When w-BN (P6₃mc) (at 6 GPa) is calculated with DFT (PBEsol), the mean atomic volume is 6 Å³/atom. Experimentally, BN (F-43m) at ambient pressure has a volume of 5.91 Å³/atom (diffraction).
We ran r2SCAN meta-GGA on AlAuSc (P6₃mc) and found that its ΔHf is -0.8 eV per atom.